DFT results

CdBi2S4 (R-3m, rhombohedral) by vdW-DF-C09 -> hole mass (harmonic mean over directions) 1.562 m_e
Zn3In2Se6 (R3, rhombohedral), +0.75% uniaxial strain parallel to [11-20] by r2SCAN -> mean electron effective mass 0.14 m_e
Y3MnAl3Ga2 (P-62m, hexagonal) by optPBE-vdW -> computed band gap 0.0 eV
Sn4GeTe5 (I4/mmm, tetragonal) by PET-OMat-S (machine-learned potential) -> formation energy -0.2 eV/atom
Ni4Pt4Cu (I4/mmm, tetragonal) by PBEsol+DMFT -> largest lasting moment of a d shell in the paramagnet 0.370 μB, largest instantaneous moment of a d shell 1.048 μB, mass enhancement of the quasiparticles 1.790
FeCoPt (P63/mmc, hexagonal) by MACE-MPA-0 (machine-learned potential) (remark: without LO-TO splitting) -> highest zone-center phonon frequency 236 cm-1
In3S4 (C2/m, monoclinic) by LDA (remark: without LO-TO splitting) -> highest zone-center phonon frequency 290 cm-1
scheelite-type LuVO4 (I41/a, tetragonal), +1.6% uniaxial strain parallel to [100] by PBEsol -> volume 11 Å³/atom; vs experiment: unstrained LuVO4 (I41/amd): volume = 12.80 Å³/atom (298 K, diffraction)
In2HfSiO7 (Cm), +1.6% uniaxial strain along [001] by PET-OMAD-S (machine-learned potential) -> energy relative to the unstrained cell 1.059 meV/atom, uniaxial stress, positive in tension 1.636 GPa
Au6Sn2Bi3Sb (Amm2), -1.6% uniaxial strain along [001] by r2SCAN -> density of states within about 0.4 eV of the Fermi level 0.429 states/eV per atom, energy relative to the unstrained cell 2.808 meV/atom, uniaxial stress, positive in tension -2.364 GPa
Pb2RuBiO6 (Fm-3m, cubic), cell parameters taken from Ba2RuBiO6 by MVS (remark: doubtful: the gap is so narrow that the bands may be crossed or inverted) -> computed band gap 0.0 eV
InAl2GaP3Sb (Ima2, orthorhombic) by PET-OMat-S (machine-learned potential) -> bulk modulus 63 GPa
V4O5 (I4/m, tetragonal), cell parameters taken from Ti4O5 by HSE06 -> net magnetic moment 1.1 μB/atom
Co3PtGe4 (C2/m, monoclinic) by HSE12s -> density of states within about 0.2 eV of the Fermi level 0.225 states/eV per atom
Ca2LaYIn4Si4 (C2/m, monoclinic) by HSE06 -> computed band gap 0.0 eV
Y2Ru3Li (R-3m, rhombohedral) by BEEF-vdW -> volume 18 Å³/atom
PbGe14Si (P3m1, trigonal), at a pressure of 3 GPa by PBEsol -> computed band gap 0.0 eV
KV2S2O (P4/mmm, tetragonal), (001) biaxial strain, ε∥ = +1.6%, ε⊥ = 0 by HSE06 -> density of states within about 0.4 eV of the Fermi level 0.157 states/eV per atom, largest spin moment on one atom 1.879 μB, energy relative to the unstrained cell 7.240 meV/atom, mean in-plane stress, positive in tension 3.803 GPa
ZnTe (F-43m, cubic), +3.38% shear, axes [110] and [001] by bond-order (force field) -> energy relative to the unstrained cell 2.568 meV/atom, shear stress 0.882 GPa
MgPd4O8 (R-3m) by r²SCAN+rVV10 (remark: doubtful: the cells may differ in a second way, such as a distortion that only some of them made, so their differences needn't come from the stated change) -> density of states within about 0.4 eV of the Fermi level 0.620 states/eV per atom
LiSr2CuO4 (P4/mmm, tetragonal) by GW (G0W0 from LDA) -> computed band gap 1.9 eV
In7Bi3As2Sb2 (R3m, rhombohedral) by PET-MAD-S 1.6 (machine-learned potential) -> bulk modulus 42 GPa
Na3ReH6 (Fm-3m, cubic) by LDA -> density of states within about 0.2 eV of the Fermi level 0.448 states/eV per atom, spin polarisation near the Fermi level -100 %, largest spin moment on one atom 1.197 μB
U4Te3O4 (I4/mmm), +4.5% uniaxial strain along [001] by HSE06 -> largest spin moment on one atom 1.944 μB
GdSH (P-6m2, hexagonal) by HSE06 -> computed band gap 2.0 eV
LiCuSnTe3 (P21/m, monoclinic) by vdW-DF2 (remark: doubtful: it includes the strain energy of another functional's geometry) -> formation energy -0.2 eV/atom
FeBiO4 (I41/a), at 1.5 GPa by MACE-MPA-0 (machine-learned potential) (remark: doubtful: this method may have relaxed the cell to another structure than the given one) -> volume 12 Å³/atom
Sc3CuO (P4/mbm, tetragonal) by PBEsol -> bulk modulus 113 GPa
ZnN4H8Cl2 (C2/m) by HSE06 -> lattice constant a 8.981 Å, lattice constant b 8.141 Å, lattice constant c 4.154 Å, density 2.259 g/cm³, mean distance to the nearest neighbour 1.280 Å, β of the conventional cell 104.1 °; vs experiment: a = 8.99, b = 7.92, c = 4.13 Å (diffraction, on the paper's own axes)
W3RuN4 (Fmm2, orthorhombic) by SevenNet-l3i5 (machine-learned potential) -> volume 10 Å³/atom
VRu7 (P-6m2) by r2SCAN -> density of states within about 0.2 eV of the Fermi level 0.980 states/eV per atom, shear modulus (Hill average) 183.9 GPa, Young's modulus (Hill average) 463.1 GPa, elastic constant C11 557.6 GPa, elastic constant C12 203.3 GPa, elastic constant C13 185.7 GPa
CuHg2ScSe4 (Cm, monoclinic) by PBEsol -> volume 26 Å³/atom